crystal  symmetry  case  method  volume [Å³ per atom]  measured
ordered Ta₀.₂Nb₀.₈Ru  P2/m  at 7.5 GPa  r2SCAN  15.4  -
monoclinic TbHO₂  -  -  PBEsol  11.0  -
CdSiCl₆  R3̄  -  r2SCAN  22.2  -
SCOC  I4/mmm  ε_[110] = +1%, uniaxial  PET-OMat-S (machine-learned potential)  18.3  unstrained Sr2CuO2Cl2 (I4/mmm): volume = 17.63 Å³/atom (diffraction)